First-principles data

## wurtzite indium antimonide (P63mc), +1.6% uniaxial strain along [1-100]
PBE+D3 results
volume: 36 Å^3/atom
lab value: unstrained InSb (F-43m): volume = 34.12 Å³/atom (diffraction)

## tetragonal perovskite barium titanate, +2% uniaxial strain along [100], other dimensions held
rigid-ion Morse (force field) results
remark: doubtful
lowest zone-centre optic mode frequency (negative when imaginary): 185.2 1/cm